Simulation summary

* gamma-Fe₂SiO₄: PET-OMat-S (machine-learned potential) volume 10.3 Å³ per atom [observed: volume 9.98 Å³/atom (293 K, diffraction)]
* Fe₂Co₂PdNi₃ (#25), +3% biaxial strain in the (001) plane: EAM (force field) volume 11.8 Å³ per atom
* InAg7O4 (C2/m): MACE-MPA-0 (machine-learned potential) (remark: without LO-TO splitting) maximum zone-center phonon frequency (no LO-TO splitting) 497 cm^-1
* ordered MoS₀.₅Se₁.₅, isolated sheet: PBE (remark: doubtful) valence band maximum below the vacuum level 5.30 eV
* K₂MgHfO₄ (#12), +1% uniaxial strain along [001]: PET-OMat-S (machine-learned potential) volume 14.0 Å³ per atom
* Pb₂TiSnO₆ (#25), -0.5% biaxial strain in the (001) plane: SevenNet-0 (machine-learned potential) energy difference ΔE with respect to the unstrained lattice 0.298 meV/atom, avg. in-plane stress (+ = tension) -0.609 GPa
* Ga2PSb (R3m), -3.6% biaxial strain in the (11-20) plane: PET-MAD-S 1.6 (machine-learned potential) volume 23.2 Å³ per atom
* ordered PbS₀.₅Se₀.₅ (#99): HSE06 calculated band gap 0.72 eV [observed: PbS0.5Se0.5 (alloy, Fm-3m): band gap 0.33 eV (300 K)]
* PbGeSSe (#26): LAK (remark: doubtful: it relaxed to a cell whose proportions differ from the given one's by over 8%) volume 27.7 Å³ per atom
* perovskite-type RbNbO₃ (#38): PBEsol bulk modulus B 107 GPa
* PbSbS₂Br (#12), +2% uniaxial strain along [100], other dimensions held: HSE06@PBE calculated band gap 1.96 eV
* cubic perovskite GeTiO₃: r2SCAN volume 11.4 Å³ per atom